Computed values

1. CaCoIn (Pnma), at 1.5 GPa: PBEsol V/N 20 Å³/atom
2. orthorhombic Mg6Pb2Se4Te3S (Fmm2, No. 42): r2SCAN V/N 31 Å³/atom
3. trigonal GaIn3PAs3 (P3m1, No. 156): rMS-RPBEl V/N 27 Å³/atom
4. AuSbAs (P213): SOGGA V/N 22 Å³/atom
5. trigonal Pb4Ni3Pt2 (P3m1, No. 156), at 6 GPa: r2SCAN V/N 18 Å³/atom
6. Mo (P6/mmm): LDA V/N 15 Å³/atom; vs observed: Mo (Im-3m): volume = 15.57 Å³/atom (diffraction)
7. orthorhombic MnRb2Br4 (Fmmm, No. 69), +1% uniaxial strain along [001]: PBEsol V/N 33 Å³/atom
8. WMoO6 (P3m1), P3m1 order with 67% unlike pairs: PET-OMAD-S (machine-learned potential) V/N 14 Å³/atom
9. monoclinic SnTa2ZrSe8 (P2/m, No. 10): SCAN+rVV10 V/N 25 Å³/atom
10. tetragonal Sc2LaMg3 (P4/mmm, No. 123): SevenNet-l3i5 (machine-learned potential) (remark: doubtful: it relaxed to a cell whose proportions differ from the given one's by over 8%) V/N 26 Å³/atom
11. Au3Ag4Co2In3 (P3m1): HSE06 V/N 18 Å³/atom
12. tetragonal Sn2NbTiAs2 (P4mm, No. 99), +3% biaxial strain in the (001) plane: PBEsol V/N 20 Å³/atom
13. wurtzite zinc selenide (P63mc, No. 186), -1.5% uniaxial strain along [1-100]: PET-MAD-S 1.6+D3(BJ) (machine-learned potential) V/N 22 Å³/atom; vs observed: unstrained ZnSe (P63mc): volume = 22.39 Å³/atom (diffraction)
14. Pd3In (Pm-3m), +1.2% biaxial strain in the (110) plane: rSCAN V/N 16 Å³/atom
15. tetragonal Pb3PdSr (I4mm, No. 107): PBEsol V/N 29 Å³/atom
16. cubic IrCuCs2Cl6 (Fm-3m, No. 225): HSE06 V/N 25 Å³/atom